Simulation summary

| crystal | space group | case | method | cell volume per atom [Å^3/atom] | observed |
|---|---|---|---|---|---|
| NiAs-type AuSn | - | +0.5% strain applied along the [0001] axis | r²SCAN | 23.0 | unstrained AuSn (P63/mmc): volume 22.35 Å³/atom (diffraction) |
| CaSiN2 | I-42d | - | B3PW91 | 12.1 | CaSiN2 (Pbca): volume 12.11 Å³/atom (150 K, diffraction) |
| monoclinic CsPdBr$_3$ | No. 12 | - | optB88-vdW | 35.5 | - |
| monoclinic Ba$_2$CuAgCd$_2$S$_5$ | No. 8 | - | r²SCAN | 23.8 | - |